Calculated properties

Calculations on MnAu9Pt2 in P4/mmm with PET-OMat-S (machine-learned potential) yield a bulk modulus of 147 GPa.

Calculations on CdHg2ZnTe4 in P-4m2 with PET-MAD-S 1.6+D3(BJ) (machine-learned potential) yield a bulk modulus of 43 GPa.

Calculations on hafnium tantalum platinum sulfide (Hf2TaPtS8) in P3m1 with r2SCAN+rVV10 yield a bulk modulus of 43 GPa.

Calculations on Ga2SeTe2 in Imm2 with PET-OMAD-S+D3(BJ) (machine-learned potential) yield a bulk modulus of 36 GPa. Experiment gives Ga2SeTe2 (defect zincblende, periodic 2D vacancy structures, F-43m) a bulk modulus of 45 GPa (powder, 300 K, high-pressure X-ray diffraction in diamond anvil cell).

Calculations on intermetallic Mn4OsGa in C2/m with PET-OMat-S (machine-learned potential) yield a bulk modulus of 154 GPa.

With LDA, we obtain for 2H-carborundum a bulk modulus of 229 GPa. In experiments on SiC (β (cubic), F-43m), the bulk modulus is 224 GPa.

Calculations on Pd5GeP in P4/mmm (in the unit cell of Pd5SnP) with r2SCAN yield a bulk modulus of 135 GPa.

With SevenNet-l3i5 (machine-learned potential), we obtain for rutile niobium(IV) oxide in P4_2/mnm a bulk modulus of 237 GPa. Experiment gives NbO2 (distorted rutile (alpha), I41/a) a bulk modulus of 230 GPa (powder, equation of state from x-ray diffraction).

With PBEsol, we obtain for tantalum tungsten carbide (TaWC2) in Imm2 (in the unit cell of TaWN2) a bulk modulus of 419 GPa.

Calculations on ordered Mg0.5Hg0.25Zn0.25S in R3m with PBEsol yield a bulk modulus of 62 GPa.

With PET-OMat-S (machine-learned potential), we obtain for Zr2CrMnFe2 in Cmcm a bulk modulus of 109 GPa.

With rVV10, we obtain for intermetallic MgCo4In3 in P4/mmm a bulk modulus of 126 GPa.

Calculations on MgHg2ZnSe4 in Ama2 with MACE-MPA-0 (machine-learned potential) yield a bulk modulus of 43 GPa.

Calculations on Hf4Si2CP in P-3m1 with PBEsol yield a bulk modulus of 157 GPa.

Calculations on NiAu5In4 in C2/m with r2SCAN yield a bulk modulus of 96 GPa.

With HSE06, we obtain for Ba4Pt in Pm-3m a bulk modulus of 17 GPa.

With MACE-MPA-0 (machine-learned potential), we obtain for Sc3Sb2Te in P-3m1 a bulk modulus of 62 GPa.

With PBEsol, we obtain for CuAgPtNiAl4 in Pmmm a bulk modulus of 156 GPa.

Calculations on strontium manganese zinc phosphide (SrMnZnP) in P4/nmm with PBEsol yield a bulk modulus of 63 GPa.

Calculations on intermetallic PdCo2Sn2 in Pmma with MACE-MPA-0 (machine-learned potential) yield a bulk modulus of 130 GPa.

Calculations on tin zinc telluride (Sn3Zn2Te5) in R-3m with PET-OMat-S (machine-learned potential) yield a bulk modulus of 42 GPa.

With MACE-MPA-0 (machine-learned potential), we obtain for lead lanthanum tantalum oxide (Pb2LaTaO6) in R-3 a bulk modulus of 98 GPa.

With r2SCAN+D3(BJ), we obtain for carbon dioxide in P4_2/mnm (at 4 GPa) a bulk modulus of 33 GPa. In experiments on CO2 (I, Pa-3), the bulk modulus is 6 GPa (high-pressure phase, zero-pressure value).

Calculations on manganese aluminum tin oxide (MnAl2SnO6) in R3 with MACE-MPA-0 (machine-learned potential) yield a bulk modulus of 183 GPa.